Calculated properties

1. rhombohedral MgZnO2 [R3m], (11-20)-oriented surface, 8.1 Å thick: PBE+D3(BJ) (remark: doubtful: it includes the strain energy of another functional's geometry) surface energy γ 1.52 J m-2
2. monoclinic HfTi2VO8 [Pm], neutral point defect Vac_Ti (site 1 of 2), cell size N_atoms = 24: r²SCAN M_tot per cell 2 μB
3. tetragonal AgInTe2 [I-42d]: PBE0 computed largest energy gap near the Fermi level 1.677 eV, computed energy separation between the highest filled and lowest empty states 1.677 eV; vs observed: band gap 1.04 eV
4. Ru2RhCo2 [R3m], (11-20) surface, 7.8 Å film: GGA-PBEsol surface energy γ 2.92 J m-2
5. spinel ZnRh2O4, neutral point defect V_Rh, 56-atom cell, chemical potentials of the pure elements: SevenNet-l3i5 (machine-learned potential) defect formation enthalpy ΔHf 0.88 eV
6. cubic SrF2, (111)-oriented surface, 16.6 Å thick: HSE06@PBE computed band gap 8.46 eV
7. rhombohedral Sc3BIn [R-3m], point defect C_B, 1 out of 7: DFT-LDA (remark: doubtful) electronic DOS in a window of about ±0.4 eV centered on the Fermi energy 0.781 states/eV per atom
8. orthorhombic PdNiGeSi [Pmc2_1], (010)-oriented surface, 17.8 Å thick: r²SCAN surface energy γ 1.71 J m-2
9. BaPbSSe [R3m]: GGA-PBE electron effective mass m* 0.26 m0
10. orthorhombic CdHgS2 [Pmm2], point defect As_S (site 2 of 6), dopant: As, 16.7%: GGA-PBE lattice parameter a 4.185 Å, lattice parameter b 4.176 Å, unit cell dimension c 18.52 Å, mean dopant-site bond length (CN = 4) 2.665 Å, relative variation of the volume per atom 1.577 %
11. SiO2 [Pna21]: HSE06@PBE computed smallest direct gap 7.444 eV; vs observed: SiO2 (P42/mnm): optical gap 8.75 eV (single crystal, 290 K, optical absorption threshold)
12. hexagonal MgLu [P-6m2]: PET-MAD-S 1.6 (machine-learned potential) C44 17.88 GPa, polycrystalline Poisson's ratio ν (Hill average) 0.345, vL (polycrystal) 3.079 km/s, polycrystalline transverse sound velocity 1.499 km/s, Debye characteristic temperature from elastic data 169.0 K
13. rhombohedral CdZnSn2O6 [R3]: GGA-PBE Voigt–Reuss–Hill shear modulus 37.53 GPa, VRH Young's modulus 102.6 GPa, C11 247.9 GPa, C12 123.0 GPa, C13 74.43 GPa, C33 162.6 GPa
14. CuZnO2 [P3m1], F substituting for O (site 3 of 6), 1 in 18: GGA-PBEsol electronic DOS in a window of about ±0.4 eV centered on the Fermi energy 0.660 states/eV per atom
15. rhombohedral GeBi2Se2Te2 [R3m]: vdW-DF-C09 volume per atom 29.8 Å^3/atom
16. rhombohedral Sn2SSe [R-3m], (11-20)-oriented surface, 8.3 Å thick: GGA-PBEsol ionization potential 4.55 eV
17. monoclinic GeSi2N4 [Pm], point defect O_N (site 3 of 8), 1 out of 16: GGA-PBE (remark: doubtful: it includes the strain energy of another functional's geometry) ΔE_sub -0.08 eV
18. monoclinic TaNbN [Cm], point defect Sn_Nb (site 2 of 2), dopant: Sn, 16.7%: GGA-PBE electronic DOS in a window of about ±0.4 eV centered on the Fermi energy 0.389 states/eV per atom
19. trigonal GeS2 [P3_221]: WC computed band gap 1.70 eV; vs observed: GeS2 (amorphous): optical gap 3.07 eV (298 K, Tauc gap)
20. Al3Ag [Pm-3m]: GGA-PBE electronic DOS in a window of about ±0.2 eV centered on the Fermi energy 0.348 states/eV per atom, ⟨vF⟩ 12.94 10⁵ m/s
21. rhombohedral Mg3SeO6 [R-3]: r²SCAN+rVV10 volume per atom 10.1 Å^3/atom
22. hexagonal ScTlS2 [P6_3/mmc], (11-20)-oriented surface, 5.6 Å thick: GGA-PBEsol E_vac − E_CBM 3.32 eV
23. RbLuSe2 [R-3m], Ba substituting for Rb, 1 in 7: GGA-PBE (remark: doubtful) M_tot per cell 0.218 μB, maximum local spin moment 0.019 μB
24. monoclinic Bi7Sb [Pm], middle dopant pair: PET-OMAD-S (machine-learned potential) (remark: doubtful: the cell, or its vacuum, may be too small for this result) defect–defect interaction energy (negative if attractive) -0.006 eV